Crystal	Space group	Case	Method	Remark	Result	experiment
Ta4V3CrFe4	P2/m, #10	-	PET-OMat-S (machine-learned potential)	-	arithmetic mean of the Voigt and Reuss shear moduli 78.52 GPa; Young's modulus (Voigt–Reuss–Hill average) 208.0 GPa; Hill-averaged Poisson ratio 0.324; longitudinal sound speed in the polycrystalline material 5.106 km/s; v_t (polycrystal) 2.603 km/s; Debye temperature from elastic constants 362.4 K	-
WCo4Cu	F-43m	-	SevenNet-l3i5 (machine-learned potential)	-	V/N 11.6 A^3/atom	-
Ni2CuSb	P4/mmm, #123	-	PET-OMat-S (machine-learned potential)	-	compression modulus 146 GPa	-
NiAg8	I4/mmm, #139	-	EAM (force field)	-	elastic stiffness constant C44 53.01 GPa; Hill-averaged Poisson ratio 0.358; longitudinal sound speed in the polycrystalline material 3.925 km/s; v_t (polycrystal) 1.848 km/s; Debye temperature from elastic constants 243.0 K	-
alpha-PbO2-type tin dioxide	-	-1.5% equibiaxial strain in (100)	r2SCAN	-	V/N 11.8 A^3/atom	unstrained SnO2 (P42/mnm): volume 11.92 Å³/atom (diffraction)
MgCd3SSe3	P3m1, #156	-1.5% equibiaxial strain in (0001)	r2SCAN	-	directional harmonic mean hole mass ⟨1/m_h*⟩⁻¹ 0.375 mₑ; strain energy 3.666 meV/atom; direction-averaged in-plane stress σ_ip (positive for tension) -1.332 GPa	-
Ni5AgCu4Sn2	Cm, #8	-	MACE-MPA-0 (machine-learned potential)	-	lowest zone-centre optic mode frequency (negative when imaginary) -34.49 1/cm	-
Hf3TiS8	R-3m	-	TASK	-	conduction-band effective mass 0.66 mₑ	-
Pd6SiC2	P-6, #174	-	MS-B86bl	-	average DOS within approximately ±0.2 eV of the Fermi level 0.298 states/eV per atom	-
C5H5I3GaN	P21/c	-	DD-RSH-CAM	-	calculated electronic band gap 5.32 eV	-
CdHgZn2S4	I-42m, #121	-	Stillinger-Weber (force field)	-	arithmetic mean of the Voigt and Reuss shear moduli 27.51 GPa; Young's modulus (Voigt–Reuss–Hill average) 73.62 GPa; elastic stiffness constant C11 110.0 GPa; elastic stiffness constant C12 67.86 GPa; elastic stiffness constant C13 56.44 GPa; elastic stiffness constant C33 101.9 GPa	-
LaGe3	P63/mmc	-	PBEsol	-	calculated electronic band gap 0.00 eV	-
Na2AgTlF6	R3, #146	-	SG4	doubtful	directional harmonic mean hole mass ⟨1/m_h*⟩⁻¹ 6.098 mₑ	-
NbNiPt	Pma2, #28	-	PBEsol+SOC	-	net spin moment 0.09 Bohr magnetons per atom	-
Sr2Pt4Si3	I-4m2, #119	-	HSE06	-	calculated electronic band gap 0.00 eV	-
Cu2Cr3SbSe8	R-3m, #166	magnetic configuration: parallel	OFR2	-	net spin moment 0.59 Bohr magnetons per atom	-
C8H6N2O2Te4	P-1, #2	+3% biaxial strain in (010), no Poisson relaxation	LDA	doubtful: the gap is so narrow that the bands may be crossed or inverted	calculated lowest direct bandgap 0.280 eV	-
K4In4Po3Te	Cm, #8	-	PET-MAD-S 1.6 (machine-learned potential)	-	compression modulus 21 GPa	-
GeSi6C3	R3m	-	SCAN+rVV10	-	average DOS within approximately ±0.2 eV of the Fermi level 0.191 states/eV per atom	-
zinc cyanamide	R-3m, #166	+2% strain applied along the [1-100] axis	HSE06+BSE	-	n(589 nm) with excitonic effects 2.225	-
CoPt2In3	P-3m1, #164	-	PET-OMat-S (machine-learned potential)	doubtful: the cell is unstable against strain in DFT	compression modulus 112 GPa	-
xenon	P63/mmc, #194	under 3 GPa	r²SCAN+D3(BJ)	-	conduction-band effective mass 0.32 mₑ	-
Mg4RhPdGe2	P-6m2, #187	-	r2SCAN	-	V/N 17.5 A^3/atom	-
Ga6AsBi5	C222, #21	-	PBEsol	-	formation enthalpy 0.01 eV/atom	-
MnFe5CoGe	P2/m, #10	ordering with P2/m symmetry, 32% of pairs unlike	SevenNet-0 (machine-learned potential)	-	v_t (polycrystal) 2.159 km/s; Debye temperature from elastic constants 319.1 K	-
Hg2ZnSeTe2	P3m1, #156	under 6 GPa	PBEsol	-	V/N 27.5 A^3/atom	-
ScTaPt4Ga2	P-6m2	at 3 GPa	HSE12s+SOC	-	calculated electronic band gap 0.00 eV	-
CoPdAu2Sn4	C2/m, #12	-2.4% biaxial strain in (100), no Poisson relaxation	r2SCAN	-	average DOS within approximately ±0.2 eV of the Fermi level 0.458 states/eV per atom; strain energy 19.24 meV/atom; direction-averaged in-plane stress σ_ip (positive for tension) -6.682 GPa	-
AgSn2InTe4	P2/m, #10	+1.5% equibiaxial strain in (100)	PBEsol	-	average DOS within approximately ±0.2 eV of the Fermi level 0.373 states/eV per atom; strain energy 2.175 meV/atom; direction-averaged in-plane stress σ_ip (positive for tension) 0.905 GPa	-
thiourea (CH4N2S) phase VI	-	under 3 GPa	DD-r²SCANH	-	calculated electronic band gap 5.33 eV	-
In2GaP2As	I4mm	-	LDA	-	V/N 19.8 A^3/atom	-
Ti2MnRh2PdGa2	P-4m2, #115	-	HSE12+SOC	-	V/N 13.7 A^3/atom	-